DFT results

formula; space group; functional; result; measured
orthorhombic ordered Cs0.2K0.8Br; Immm; r2SCAN+rVV10 shifted to the HSE06 gap; "zero-frequency electronic refractive index 1.61; electronic contribution to the dielectric constant 2.61; real refractive index (589 nm) 1.64; long-wavelength Δn 0.003; Δn at 589 nm 0.004; Abbe number 38"; -
orthorhombic sodium chromate; Cmcm; r2SCAN shifted to the HSE06 gap; "zero-frequency electronic refractive index 1.88; electronic contribution to the dielectric constant 3.55; real refractive index (589 nm) 1.95; long-wavelength Δn 0.017; Δn at 589 nm 0.020; Abbe number 18"; refractive index 1.788 (powder, at 589 nm, greatest principal value, grain immersion in white light)
orthorhombic PtCd2O4; Pbam; r2SCAN shifted to the HSE06 gap; "zero-frequency electronic refractive index 2.37; electronic contribution to the dielectric constant 5.62; real refractive index (589 nm) 2.49; long-wavelength Δn 0.108; Δn at 589 nm 0.120; absorption threshold for vertical transitions at α = 1 μm⁻¹ 3.29 eV"; -
monoclinic V2MnSe2S2; C2/m; r2SCAN shifted to the HSE06 gap; "zero-frequency electronic refractive index 3.34; electronic contribution to the dielectric constant 11.1; real refractive index (589 nm) 3.81; long-wavelength Δn 0.467; Δn at 589 nm 0.404; absorption threshold for vertical transitions at α = 1 μm⁻¹ 1.49 eV"; -